1. TaZrN2 [P-62m]: r²SCAN mass density 10.84 g/cc, mean nearest-neighbour (NN) spacing 2.260 Å, unit-cell parameter a 5.240 Å, c-axis lattice parameter 5.803 Å, average distance from the Zr site to its 6 nearest neighbors 2.277 Å
2. Ir3Zn [P4/mmm]: SCAN DOS near E_F (about ±0.2 eV) 0.630 states/eV per atom, average Fermi velocity 5.467 10⁵ m/s
3. CaAgSi3 [I4mm]: PET-MAD-S 1.6 (machine-learned potential) formation enthalpy -0.12 eV atom⁻¹
4. Cd2SiS4 [I-42m]: r2SCAN+D3(BJ)-ATM lowest zone-centre optic mode frequency (negative when imaginary) 64.44 1/cm, mean electronic dielectric constant ε_∞ 4.893, zero-frequency electronic refractive index (directional average) 2.212, extraordinary minus ordinary refractive index -0.013
5. Cs2SnCl4Br2 [C2/m]: r²SCAN (remark: without LO-TO splitting) highest Γ-point phonon frequency 284 1/cm
6. RuAu [P4/nmm]: HISS bulk modulus B_0 209 GPa
7. monoclinic hafnium oxide [P2_1/c]: PBEsol formation enthalpy -3.57 eV atom⁻¹; vs measured: formation enthalpy -1145 kJ/mol, or -3.956 eV/atom (monoclinic)
8. WAlO4 [C2/m]: HSE06 atomic volume 9.8 A^3/atom; vs measured: volume 9.78 Å³/atom (diffraction)
9. Pb3O4 (red lead) [Pbam], (100) plane strained biaxially by -0.75%: r²SCAN ε_s 22.3; vs measured: unstrained Pb3O4 (P42/mbc): static permittivity 17.8 (at 400 MHz)
10. ZrTa [P4/nmm]: PBEsol lowest zone-centre optic mode frequency (negative when imaginary) 101.2 1/cm, phonon resistivity ρ_ph perpendicular to c at T = 300 K 31.90 uOhm cm, ρ_ph(300 K) along c 52.98 uOhm cm, electron-phonon coupling strength λ 1.151, electronic mean free path ℓ at 300 K 1.977 nm
11. CuAgGeS2Te [Cm], (010) plane strained biaxially by -1.5%: r²SCAN calculated lowest direct bandgap 0.513 eV
12. PdNi3Si4 [Amm2], (100) plane strained biaxially by -2%: optPBE-vdW atomic volume 12.5 A^3/atom
13. MgGa2HfO6 [R3]: EV93 (remark: doubtful) reciprocal of the direction-averaged inverse hole effective mass 2.371 m0
14. SbInSe3 [R3c]: MACE-MPA-0 (machine-learned potential) atomic volume 29.3 A^3/atom
15. BeMg3Se4 [I-42m], using the BeMg3S4 cell parameters: GW (G0W0@r2SCAN) calculated band gap 4.22 eV
16. AlVO4 (aluminum vanadate) [Cmcm]: AM05 reciprocal of the direction-averaged inverse hole effective mass 1.868 m0
17. IrAsTe [P2_13]: PBEsol atomic volume 19.5 A^3/atom
18. CsYTl2I6 [R3]: r²SCAN formation enthalpy -1.45 eV atom⁻¹
19. Hf3STe4Se [P1]: r2SCAN+D3(BJ) atomic volume 29.0 A^3/atom
20. InGa2P3 [I-4m2], (001) plane strained biaxially by +2.4%: r²SCAN calculated band gap 1.39 eV
21. AgInGeSe4 [I-4], +1.5% [001] uniaxial strain: HSE06 calculated band gap 1.89 eV; vs measured: unstrained AgInGeSe4 (tetragonal): band gap 1.58 eV
22. CsRbTeF6 [P3], +0.5% biaxial strain in the (0001) plane: DD-RSH-CAM calculated lowest direct bandgap 9.127 eV
23. BaPt2As [I-42d], -3% uniaxial strain along [110], other dimensions held: LDA calculated band gap 0.00 eV
24. Sn3S3Se2Te [R3]: rVV10 formation enthalpy -0.33 eV atom⁻¹
25. SrMgGa4 [P6/mmm]: PET-MAD-S 1.6 (machine-learned potential) atomic volume 21.5 A^3/atom
26. AlGaNP [P1], +2.25% [100] uniaxial strain: PET-MAD-S 1.6 (machine-learned potential) atomic volume 15.4 A^3/atom
27. BaMgTe2 [R-3m]: GLLB-SC reciprocal of the direction-averaged inverse hole effective mass 0.367 m0
28. TiAg [Pmma], +2.4% biaxial strain in (010), no Poisson relaxation: PBEsol DOS near E_F (about ±0.2 eV) 1.231 states/eV per atom, average Fermi velocity 2.944 10⁵ m/s, spin polarization near the Fermi level -6.15 %, maximum local spin moment 0.201 μ_B, average in-plane stress (σ_xx + σ_yy)/2 (tensile > 0) 6.251 GPa
29. CdHgS2 [R3m], external pressure of 6 GPa: HISS calculated lowest direct bandgap 1.602 eV
30. MgY2Rh [P4/mmm]: LDA (remark: doubtful) average Fermi velocity 3.466 10⁵ m/s
31. Li2GaRhO4 [P2/m]: DD-r2SCANH calculated band gap 4.27 eV
32. Ba2HfS2Se2 [I4/mmm], +2.4% biaxial strain in the (001) plane, other dimensions held: r²SCAN lowest zone-centre optic mode frequency (negative when imaginary) 52.47 1/cm